Calculated properties

1. Ti2ZrSnO8 [I-4]: mBJ calculated band gap 3.6 eV
2. 2H delafossite CuGaO2, (11-20)-plane biaxial strain: +1%, cell clamped out of plane: LDA calculated band gap 1.1 eV; vs experiment: unstrained CuGaO2 (delafossite): optical gap = 3.6 eV (direct absorption edge)
3. In2AlAs2Sb [Imm2], (010) biaxial strain, ε = -1.2%: optB88-vdW calculated band gap 0.0 eV
4. InGa4Al3Sb8 [R3m], +1.2% biaxial strain in the (10-10) plane: PBEsol calculated band gap 0.0 eV
5. Sr2ZrRuO6 [I4/m], ε_[001] = +2%, uniaxial: PBE calculated band gap 0.0 eV
6. Hg2Cd4Se3Te3 [P3m1]: HSE06 calculated band gap 0.2 eV
7. SnGeSeTe [Pmm2], (001) biaxial strain, ε = -0.75%: LDA calculated band gap 0.0 eV
8. Ti2TaVC4 [C2/m]: PBEsol calculated band gap 0.0 eV
9. Ir2GeSi [Pmn2_1]: PBE calculated band gap 0.0 eV
10. BaSrHf2O6 [P4/mmm]: PBEsol calculated band gap 3.5 eV
11. CdZn3S4 [Pm]: PBE0@PBE calculated band gap 3.7 eV; vs experiment: Cd0.25Zn0.75S (alloy, P63mc): band gap = 3.2 eV (film, optical absorption)
12. MoWO6 [P4/mmm], (001) biaxial strain, ε = +1.5%: PW91 calculated band gap 0.2 eV
13. BaMnZn2 [P4/mmm], nonmagnetic calculation: LAK calculated band gap 0.0 eV
14. Ga5AlP6 [Cm]: PBEsol calculated band gap 1.4 eV
15. delafossite LuAgO2 [R-3m]: HSE06@PBE calculated band gap 3.6 eV
16. In2PAs [P-4m2]: GW (G0W0@PBE) calculated band gap 0.6 eV
17. Ge3Si5 [Cmm2], ε_[010] = +1.6%, uniaxial: GFN1-xTB (tight binding) calculated band gap 0.3 eV
18. GaAlSb2 [P-4m2]: WC calculated band gap 0.3 eV
19. W2MoGe3Si3 [I4mm], +2% biaxial strain in the (001) plane: WC calculated band gap 0.0 eV
20. ZrS2 [P2_1/c]: LDA (VWN) calculated band gap 0.5 eV; vs experiment: ZrS2 (P-3m1): band gap = 1.82 eV
21. In2Ga2P3Sb [Amm2], [100] axis strained by -2.4%, remaining dimensions unchanged: HSE06 (remark: doubtful: the step to a band edge, which was taken from another method's bands, may not hold here) calculated band gap 0.0 eV
22. ZrCl4 [P2/c]: PBE+D3(BJ) calculated band gap 3.6 eV
23. MgCdSnGeO6 [R3], (0001) biaxial strain, ε = -1.5%: PBE0@PBE calculated band gap 4.1 eV
24. Zr2AgNi [P4/mmm]: PBE calculated band gap 0.0 eV